K4WO5 [I4] by GGA-PBEsol -> volume per atom 17.5 Å³/atom
Ta2FeZn [P4/mmm] by MACE-MPA-0 (machine-learned potential) -> volume per atom 15.2 Å³/atom
C3H9In [P42/n] by HSE06+D3(BJ) -> volume per atom 9.9 Å³/atom [measured: volume 10.27 Å³/atom (100 K, diffraction)]
barium metaantimonate [P-31m] by GGA-PBEsol -> volume per atom 15.7 Å³/atom [measured: volume 15.59 Å³/atom (294 K, diffraction)]
BaPt2P [I4_1/amd] by DFT-LDA -> volume per atom 25.2 Å³/atom
Ba2LaTaO6 [R-3], uniaxially strained by +0.75% along [1-100] by r²SCAN -> volume per atom 16.2 Å³/atom
ordered InP0.75As0.25 [R3m] by PET-OMat-S+D3(BJ) (machine-learned potential) -> volume per atom 26.3 Å³/atom
silicon(IV) selenide [P-3m1] by DFT-LDA -> volume per atom 20.5 Å³/atom [measured: SiSe2 (Ibam): volume 28.28 Å³/atom (diffraction)]
Ga4NPAs2 [P-4m2] by r²SCAN -> volume per atom 18.8 Å³/atom
Ca2Ni2O5 [P4/mmm] by GGA-PBEsol -> volume per atom 11.0 Å³/atom
Hf4CoP [P4/mcc] by GGA-PBEsol -> volume per atom 17.3 Å³/atom
ordered LiSn0.5Ge0.5Se2 [I-42m] by GGA-PBEsol -> volume per atom 22.7 Å³/atom